First-principles data

With PET-OMat-S (machine-learned potential), we obtain for an ultrathin sheet of GeSe (+2.25% biaxial strain in its plane) (remark: doubtful: it relaxed to a cell whose proportions differ from the given one's by over 8%) a wavenumber of the lowest-lying optical phonon at the Brillouin zone centre (negative if imaginary) of 22.23 cm-1. Calculations on VNBr (Cmmm) (at 6 GPa) with CHGNet 0.3.0 (machine-learned potential) (remark: doubtful: it relaxed to a cell whose proportions differ from the given one's by over 8%) yield an atomic volume of 15.2 A^3/atom. Calculations on Hg2Cd2O3Se (P4/mmm) (on the lattice of Hg2Cd2O3S) with DFT (PBEsol) yield an electronic DOS in a window of about ±0.2 eV centered on the Fermi energy of 0.127 states/eV per atom. Calculations on Bi2RuAlO6 (bismuth ruthenium aluminum oxide) (P4/mmm, tetragonal) (at 8 GPa) with PBE+U yield a net magnetization of 0.10 Bohr magnetons per atom. With DFT (r2SCAN), we obtain for Tl2SnCl6 (thallium tin chloride) (Fm-3m, cubic) (on the lattice of K2SnCl6) a calculated electronic band gap of 2.95 eV. Calculations on YScTa2O8 (P2) with MACE-MPA-0 (machine-learned potential) yield an atomic volume of 12.6 A^3/atom. Calculations on In3Ga3N4As2 (P3m1, trigonal) (+1.5% uniaxial strain along [0001]) with DFT (PBE) yield an electronic DOS in a window of about ±0.4 eV centered on the Fermi energy of 0.179 states/eV per atom. With PET-MAD-S 1.6 (machine-learned potential), we obtain for CdSe (cadmium selenide) (P63/mmc, hexagonal) an atomic volume of 27.4 A^3/atom. Experiment gives CdSe (P63mc) a volume of 28.05 Å³/atom (diffraction). With PET-OMat-S (machine-learned potential), we obtain for SrGaSO2 (P4/mmm, tetragonal) (remark: without LO-TO splitting) an ω_max(Γ) of 424 cm-1. With rev-vdW-DF2, we obtain for W2MoGeSi5 (Cm) (remark: doubtful: it includes the strain energy of another functional's geometry) a formation enthalpy of -0.26 eV per atom. Calculations on YNi2Ge2 (yttrium nickel germanide) (I4/mmm, tetragonal) with DFT (PBEsol) yield an electronic DOS in a window of about ±0.2 eV centered on the Fermi energy of 0.650 states/eV per atom, a ħω_p (directional average) of 4.827 eV, a Drude ħω_p (ab-plane component) of 4.331 eV, an unscreened plasma frequency along c of 5.691 eV, a directionally averaged resistivity–mean free path product of 11.15 10⁻¹⁶ Ω m² and a basal-plane ρλ of 12.51 10⁻¹⁶ Ω m². With rev-vdW-DF2, we obtain for MgPb3O4 (I4mm) (+0.75% biaxial strain in the (001) plane) a calculated minimum direct band gap of 2.178 eV. Calculations on WMoS2Se2 (P-6m2, hexagonal) with PBE+D3(BJ) (remark: doubtful) yield an average high-frequency dielectric constant of 13.06. Calculations on the Hf-Pd compound Hf2Pd (I4/mmm, tetragonal) with RPBE yield an atomic volume of 20.0 A^3/atom. Experimentally, it has a volume of 19.48 Å³/atom (diffraction). Calculations on IrCu2 (I4/mmm) (-1.5% biaxial strain in the (110) plane) with DFT (PBE) yield an electronic DOS in a window of about ±0.2 eV centered on the Fermi energy of 0.892 states/eV per atom and an avg. Fermi velocity vF of 3.765 10⁵ m/s. With DFT (PBEsol), we obtain for Al (at 8 GPa) a calculated electronic band gap of 0.00 eV. In experiments on Al (Fm-3m) at ambient pressure, the band gap is 0 eV (a metal, no gap).